{"formula": "CuCdMg₄O₆", "sg": "P2/m", "xc": "HSEsol", "calculated ε(lowest unoccupied) − ε(highest occupied) [eV]": 2.982, "largest local spin magnetic moment μ_spin [μ_B]": 0.698}
{"formula": "MgZnO2", "sg": "R3m", "case": "(11-20) surface, 4.8 Å film", "xc": "r²SCAN+rVV10", "E_vac − E_VBM [eV]": 5.6}
{"formula": "Cd3SSe2", "sg": "Cmc21", "case": "(110) surface, 8.5 Å film", "xc": "LAK", "E_vac − E_VBM [eV]": 6.3}
{"formula": "ordered MoS₀.₅Se₁.₅", "sg": "P3m1", "case": "substitutional antimony on the molybdenum site (Sb_{Mo}) (next to 6 Se), 1 in 8", "xc": "PBE+D3(BJ)", "total spin moment m_s of the cell [μ_B]": 1.001, "largest local spin magnetic moment μ_spin [μ_B]": 0.224}
{"formula": "ordered In₀.₆Al₀.₄P", "sg": "I4̄m2", "case": "(100) slab, 6.1 Å film", "xc": "PBEsol", "calculated lowest direct band-gap energy E_dir [eV]": 0.710, "expt.": "In0.6Al0.4P (alloy, P63mc): band gap 2.23 eV (nanostructure, 300 K, photoluminescence)"}
{"formula": "ordered GaTe₀.₅Se₀.₅", "sg": "Cm", "case": "atomically thin sheet, 2 layers", "xc": "LDA", "remark": "doubtful", "conduction band minimum below the vacuum level [eV]": 3.9}
{"formula": "Zn2AsBr", "sg": "R3m", "xc": "PBEsol+D3(BJ)", "average volume per atom [A^3/atom]": 24}
{"formula": "Hf2CN", "sg": "R-3m", "xc": "PBEsol", "density of states N(E) averaged over approximately E_F ± 0.4 eV [states/eV per atom]": 0.218}
{"formula": "tetragonal WO₃", "sg": "P4/ncc", "case": "substitutional nitrogen on the oxygen site (N_{O}) (next to 1 W), 8.33% N", "xc": "r²SCANh", "remark": "doubtful", "calculated max. energy gap near E_F [eV]": 0.670, "expt.": "undoped WO3 (P21/c): band gap 2.7 eV (indirect)"}
{"formula": "RuS₂", "sg": "Pnnm", "case": "(100) slab, 4.5 Å film", "xc": "PBEsol", "work function [eV]": 4.9}
{"formula": "ilmenite CdSnO3", "sg": "R-3", "case": "(11-20) surface, 8.2 Å film", "xc": "PBE0@PBE", "conduction band minimum below the vacuum level [eV]": 5.2}
{"formula": "In₂Zn₃Te₆", "sg": "P3m1", "case": "substitutional cadmium on the indium site (Cd_{In}) (4-fold site), 1 in 6", "xc": "PBEsol", "remark": "doubtful: a missing or small moment may come from starting with too little spin, or none", "total spin moment m_s of the cell [μ_B]": 0.000, "largest local spin magnetic moment μ_spin [μ_B]": 0.000}
{"formula": "Mo₂W₃Nb₂", "sg": "R3m", "case": "neutral antisite tungsten on the molybdenum sublattice (W_{Mo}) (next to 4 Nb and 4 W), 28-atom cell", "xc": "r2SCAN", "density of states N(E) averaged over approximately E_F ± 0.4 eV [states/eV per atom]": 0.429}
{"formula": "Hf4CN3", "sg": "C2/m", "case": "(010) surface, 4.8 Å film", "xc": "PBEsol", "work function [eV]": 3.6}
{"formula": "Al₂Ga₃InP₆", "sg": "P1", "xc": "PBE", "average volume per atom [A^3/atom]": 22}
{"formula": "NiRuSi₄", "case": "thin film exposing the (101) face, about 13 Å thick ({111} on the underlying cubic axes), with Al for the outermost Si", "xc": "r2SCAN", "work function [eV]": 4.3}